Computed values

Crystal & Symmetry & Case & Functional & Calculated bandgap energy [eV] & measured \\
\hline
rhombohedral Al$_{6}$GaP$_{4}$As$_{3}$ & R3m & (11$\bar{2}$0) in-plane biaxial strain of -1% & DFT-HSE06 & 1.9 & - \\
trigonal RhBaSiO$_{6}$ & P312 & - & DFT-r2SCAN & 0.0 & - \\
Zn₃SSeTe & Cm & [001], [010] shear strain component = +1.12% & DFT (LDA) & 1.1 & - \\
YMn2Ga2C & P4/mmm & -3% uniaxial strain along [100], other dimensions held & HISS & 0.0 & - \\
In2Ga2S3Se & R3m & -1% biaxial strain in the (0001) plane & HSE06+D3(BJ) & 1.8 & - \\
β-nickel monoaluminide & - & - & PBEsol+DMFT & 0.0 & band gap 0 eV (CsCl structure, metallic, no gap) \\
tetragonal CuAl$_{2}$W & P4/mmm & - & DFT-HSE06 & 0.0 & - \\
zinc-blende magnesium selenide & F$\bar{4}$3m & (001) in-plane biaxial strain of -1.2% & MS2 & 3.4 & unstrained MgSe (zincblende, F-43m): band gap 4.0 eV \\
Zn₄Hg₂TeSSe₄ & C2, No. 5 & [100], [010] shear strain component = +3.6% & DFT-HSE06 & 1.2 & - \\
cubic PtRu$_{4}$Ti & F$\bar{4}$3m & - & r²SCAN+SOC & 0.0 & - \\
monoclinic CaMoO$_{4}$ (calcium molybdate) & P2/c & - & r²SCAN+D3(BJ)-ATM & 3.3 & CaMoO4 (tetragonal scheelite, I41/a): band gap 4.5 eV (single crystal, optical absorption) \\
orthorhombic SnO$_{2}$ (tin dioxide) & Pbca & - & DFT-r2SCAN & 2.0 & SnO2 (phase not stated): band gap 3.5 eV (approximate value, undoped n-type) \\
hexagonal ordered K$_{0.5}$Li$_{0.5}$O & P6$_{3}$/mmc & - & CAM-B3LYP & 6.7 & - \\
cubic BiAuPt$_{6}$ & Fm$\bar{3}$m & - & DFT-r2SCAN & 0.0 & - \\
tetragonal SnInCo$_{2}$Fe$_{8}$ & I4/mmm & - & DFT-r2SCAN & 0.0 & - \\
Rb₂SeSO₅ & P1 & - & DD-r²SCANH & 7.8 & - \\
ZnScZr2 & P4mm & on the lattice of MgScZr2 & MS0 & 0.0 & - \\
LiAgSe & P63/mmc & - & BEEF-vdW & 0.0 & - \\
trigonal Ba$_{3}$OSe$_{2}$ & P$\bar{3}$m1 & - & DFT-PBEsol & 1.7 & - \\
tetragonal ZnAl$_{2}$Se$_{4}$ (zinc aluminum selenide) & P$\bar{4}$2m & +1.5% strain along [110], no Poisson relaxation & DFT-PBEsol & 1.9 & ZnAl2Se4 (I-4): band gap 3.52 eV (at 13 K, by optical spectroscopy, on a single crystal) \\
rhombohedral Y$_{2}$Se$_{3}$ (yttrium(III) selenide) & R$\bar{3}$c & keeping the Sc$_{2}$Se$_{3}$ lattice & MS2 & 2.1 & - \\
rhombohedral IrAuS$_{2}$ & R$\bar{3}$m & +2% [0001] uniaxial strain & mBJ & 1.6 & - \\
rhombohedral PbIn$_{2}$CdCl$_{6}$ & R3 & - & DFT-r2SCAN & 3.0 & - \\
monoclinic In$_{2}$CaGe$_{2}$ & C2/m & - & rev-vdW-DF2 & 0.0 & - \\
trigonal BeTe (beryllium telluride) & P$\bar{3}$m1 & - & DD-RSH-CAM & 2.8 & BeTe (F-43m): band gap 2.8 eV \\
hexagonal GaAs (gallium arsenide) & P6$_{3}$/mmc & - & M06-SX & 0.0 & GaAs (zincblende, F-43m): band gap 1.42 eV (300 K, spectroscopic ellipsometry) \\
trigonal WPtSrO$_{6}$ & P312 & - & PBE0 & 4.2 & - \\
BeZn4SSe4 & R3m & - & DD-r²SCANH & 3.3 & - \\
L12 Ni$_{3}$Mn & - & +1.6% equibiaxial strain in (001), other strain components zero & DFT-HSE06 & 0.0 & unstrained Ni3Mn (ordered fcc, Pm-3m): band gap 0 eV (metallic, no gap) \\
cubic C (carbon) & Fd$\bar{3}$m & - & CAM-B3LYP & 8.7 & band gap 5.6 eV (diamond, 300 K) \\
monoclinic Al$_{3}$Mg$_{3}$Sb$_{3}$SO$_{2}$ & Cm & keeping the Cd$_{3}$Al$_{3}$Sb$_{3}$SO$_{2}$ lattice & HSEsol & 0.5 & - \\
monoclinic TaVC & P2$_{1}$/m & keeping the TiTaC lattice & PBEsol+DMFT & 0.0 & - \\